Computed values

When the titanium chloride TiCl2 (space group Fm-3m) is calculated with CHGNet 0.3.0 (machine-learned potential), the average volume per atom is 19.8 A^3/atom.
We ran DFT-PBE on TiMo intermetallic (space group Pm-3m) and found that its average volume per atom is 15.9 A^3/atom.
When the barium magnesium antimonide BaMg2Sb2 (space group P-3m1) (biaxially strained by -1.6% in the (0001) plane) is calculated with PBE+D3, the average volume per atom is 31.5 A^3/atom. As measured, unstrained BaMg2Sb2 (P-3m1) has a volume of 31.92 Å³/atom (diffraction).
We ran WC on delta-AuSn (space group P63/mmc) and found that its average volume per atom is 22.7 A^3/atom. As measured, it has a volume of 22.35 Å³/atom (diffraction).
When B2 TiRu (space group Pm-3m) (biaxially strained by +3% in the (110) plane) is calculated with DFT-PBE, the average volume per atom is 15.2 A^3/atom. Measurements on unstrained TiRu (Pm-3m) find a volume of 14.42 Å³/atom (diffraction).
We ran PET-MAD-S 1.6 (machine-learned potential) on W7Ta intermetallic (space group P-4m2) and found that its average volume per atom is 16.4 A^3/atom.
When rock-salt ZrC (space group Fm-3m) (at 16 GPa) is calculated with SCAN, the average volume per atom is 12.2 A^3/atom. Measurements on ZrC (Fm-3m) at ambient pressure find a volume of 12.98 Å³/atom (298 K, diffraction).
When the titanium vanadium silicide TiVSi2 (space group P4/mmm) is calculated with MACE-MPA-0 (machine-learned potential), the average volume per atom is 15.0 A^3/atom.
We ran AM05 on WC-type NbN (space group P-6m2) (at 4.5 GPa) and found that its average volume per atom is 10.5 A^3/atom. When NbN (P-6m2) at ambient pressure is measured, the volume is 10.44 Å³/atom (diffraction).
We ran DFT-PBEsol on C (space group Fd-3m) (biaxially strained by +0.8% in the (001) plane) and found that its average volume per atom is 5.7 A^3/atom. As measured, unstrained C (Fd-3m) has a volume of 5.67 Å³/atom (323 K, diffraction).
We ran DFT-PBEsol on the magnesium sulfide MgS2 (space group Pa-3) and found that its average volume per atom is 18.6 A^3/atom.
When L21 HfNi2Sn is calculated with DFT (r2SCAN), the average volume per atom is 15.1 A^3/atom. Measurements on HfNi2Sn (Fm-3m) find a volume of 15.19 Å³/atom (diffraction).